First-principles data

AgGaZn₅ (#123) | LDA | theoretical band gap: 0.00 eV
cubic boron arsenide (#216) | PBEsol | volume: 13.6 Å³ per atom; vs measured: volume = 13.63 Å³/atom (diffraction)
Au3Cu (Pm-3m), +3.6% shear strain between [110] and [001] | PBEsol | lowest optical phonon at the zone centre (negative if imaginary): 80.78 cm⁻¹
La3Zn2Ga (P4/mmm) | HSE06 | volume: 27.0 Å³ per atom
Hg₅Se₄Te (#160), +2.4% [0001] uniaxial strain | PBEsol (remark: without LO-TO splitting) | highest zone-center phonon: 170 cm⁻¹
Li2AgAs (P63/mmc) | r2SCAN | volume: 17.0 Å³ per atom
SrCaI3Br (C2/m) | rVV10 | formation energy: -2.10 eV per atom
GaAlNP (R3m), -1% biaxial strain in the (0001) plane | MACE-MPA-0 (machine-learned potential) | energy relative to the unstrained cell: 1.791 meV/atom | mean in-plane stress, positive in tension: -1.820 GPa